Simulation summary

When hexagonal-diamond germanium (+1.5% (11-20) biaxial strain) is calculated with PET-OMAD-S (machine-learned potential), the energy difference ΔE with respect to the unstrained lattice is 4.121 meV atom⁻¹ and the average in-plane stress (tensile positive) is 1.915 GPa.
When pyrochlore Pt2Lu2O7 ((111) plane strained biaxially by -3.6%, remaining dimensions unchanged) is calculated with PBEsol, the CBM effective mass is 1.11 m₀.
When ZnHgBeS3 [Imm2] is calculated with PBEsol, the median energy of optical transitions is 5.707 eV.
Measurements on CuC2N3 (Cmcm) find a = 3.563, b = 6.111, c = 15.259 Å (293 K, powder X-ray diffraction, on the paper's own axes). When copper(I) dicyanamide [Cmcm] (+1% uniaxial strain parallel to [001]) is calculated with HSE06+D3, the unit-cell parameter a is 3.603 Å, the lattice parameter b is 6.237 Å, the lattice constant c is 15.79 Å, the ρ_calc is 2.426 g/cc, the mean nearest-neighbour distance is 1.290 Å and the min. Cu–1NN distance is 1.810 Å.
When Pd3Cu2AgIn2 [R3m] (on the lattice of Pd3Au2AgIn2) is calculated with optPBE-vdW, the electronic density of states near the Fermi level (within about 0.2 eV) is 0.392 states/eV per atom.
We ran rev-vdW-DF2 on Mo3SnS6Te2 [P3m1] and found that its electronic density of states near the Fermi level (within about 0.4 eV) is 0.136 states/eV per atom.
We ran GAM on CoMgK2H6 [P-3m1] (at p = 2.5 GPa) and found that its atomic volume is 13.1 Å^3/atom.
When magnesium tetraboride [Pnma] (+3.6% (001) biaxial strain) is calculated with mBJ, the harmonic mean of the directional hole effective masses is 0.164 m₀.
We ran r2SCAN-L on Mg3Ni2Y [P6/mmm] and found that its electronic density of states near the Fermi level (within about 0.2 eV) is 0.631 states/eV per atom.
We ran HSE06 on LiNbO3-type ZnGeO3 [R3c] (at 1.5 GPa) and found that its volume strain εV is -0.656 %.
When NbInS3 [P21/m] (+1% (100) biaxial strain) is calculated with r2SCAN+D3(BJ), the longest Nb–X distance (X = first-shell neighbor) is 2.623 Å and the strain perpendicular to the (100) plane is -0.555 %.
When RhSrNaF6 [P312] ((0001) plane strained biaxially by +2.4%, remaining dimensions unchanged) is calculated with PET-MAD-S 1.6 (machine-learned potential), the energy difference ΔE with respect to the unstrained lattice is 6.627 meV atom⁻¹ and the average in-plane stress (tensile positive) is 2.792 GPa.
When ordered Cd0.375Zn0.625Te [R3m] is calculated with r²SCAN, the unit-cell parameter a is 4.431 Å, the lattice constant c is 87.50 Å, the ρ_calc is 5.642 g/cc and the mean nearest-neighbour distance is 2.687 Å.
When Sn3In3Ni4Sb2 [R3m] is calculated with MACE-MPA-0 (machine-learned potential), the ΔEf is -0.16 eV atom⁻¹.
When In3Rh [P42/mnm] (at p = 4 GPa) is calculated with LDA, the electronic density of states near the Fermi level (within about 0.4 eV) is 0.309 states/eV per atom.
When YBO2Se [Cmc21] (+1.2% uniaxial strain parallel to [010]) is calculated with r²SCAN, the atomic volume is 19.6 Å^3/atom.
When CuAgB2Se4 [I-4] (+1% biaxial strain in the (001) plane) is calculated with r²SCAN, the calculated band gap is 1.95 eV.
We ran LDA+U on CrInBF6 [P1] (120° spin-spiral state) and found that its net magnetic moment μ is 0.00 μB/atom.
When SrPb4Se4S [Immm] (-3% biaxial strain in the (100) plane) is calculated with HSE06, the longest Se–X distance (X = first-shell neighbor) is 3.087 Å and the strain perpendicular to the (100) plane is 2.292 %.
When ordered Sn0.5Si0.25Ge0.25O2 [I-4m2] is calculated with PBEsol, the CBM effective mass is 0.22 m₀.
We ran PBEsol on Na4CdAs2 [R-3m] (+2.4% biaxial strain in the (0001) plane, other dimensions held) and found that its harmonic mean of the directional hole effective masses is 0.610 m₀, its energy difference ΔE with respect to the unstrained lattice is 5.030 meV atom⁻¹ and its average in-plane stress (tensile positive) is 1.132 GPa.
When Ni2Co5Si2Ge2 [P3m1] is calculated with r²SCAN, the electronic density of states near the Fermi level (within about 0.4 eV) is 0.623 states/eV per atom, the spin polarisation in the vicinity of the Fermi level is -25.45 % and the largest local magnetic moment (spin contribution) is 1.555 Bohr magnetons.
We ran r²SCAN on SnHgAg2S2Se2 [Amm2] (remark: doubtful) and found that its imaginary refractive index (589 nm) is 0.818.
We ran vdW-DF-cx on Al3In4As6Sb [R3m] (remark: doubtful: it includes the strain energy of another functional's geometry) and found that its ΔEf is -0.26 eV atom⁻¹.
We ran r²SCAN on PdIr4Sc5 [P4/mmm] and found that its atomic volume is 16.9 Å^3/atom.
Experimentally, MnPt (P4/mmm) has an ordered moment of 4.3 μB (tetragonal, for Mn, 290 K). When MnPt [P4/mmm] is calculated with r²SCAN, the largest local magnetic moment (spin contribution) is 4.109 Bohr magnetons.
We ran r²SCAN on AlPtCoRh [Pmmm] (FM configuration) (remark: doubtful: it relaxed to a cell whose proportions differ from the given one's by over 8%) and found that its electronic density of states near the Fermi level (within about 0.4 eV) is 0.630 states/eV per atom, its spin polarisation in the vicinity of the Fermi level is -49.98 % and its largest local magnetic moment (spin contribution) is 2.119 Bohr magnetons.
We ran r²SCAN on Al3Zn5La2 [P-4m2] and found that its ΔEf is -0.42 eV atom⁻¹.
We ran r2SCAN+D3(BJ) on GaAgP2Se6 [P-31c] (+0.5% (0001) biaxial strain) (remark: doubtful) and found that its harmonic mean of the directional hole effective masses is 0.946 m₀.
When Mn4WTa5 [P4/mmm] (at p = 6 GPa) is calculated with HISS, the electronic density of states near the Fermi level (within about 0.2 eV) is 0.290 states/eV per atom.
When Cu4YCd [F-43m] is calculated with r²SCAN, the atomic volume is 15.3 Å^3/atom.
When ordered KRbTe0.5Se0.5 [Imma] is calculated with HSE06 (remark: doubtful: it includes the strain energy of another functional's geometry), the ΔEf is -1.14 eV atom⁻¹.